First-principles data

formula, space group, case, lab value, method, calculated smallest direct gap [eV]
ordered Ge0.1Si0.9, No. 119, -1.6% uniaxial strain along [100], -, GFN1-xTB (tight binding), 0.415
GeSe, -, "sheet, +1.5% uniaxial strain along a shortest lattice vector", -, HSE06@PBE, 1.251
BST50 (BaSrTi2O6), No. 6, -, "BaSrTi2O6 (alloy, Pm-3m): smallest direct gap 3.96 eV (film, optical transmittance)", PBE+U, 2.827
ordered W0.5Mo0.5Se2, -, ultrathin sheet, -, rSCAN, 1.556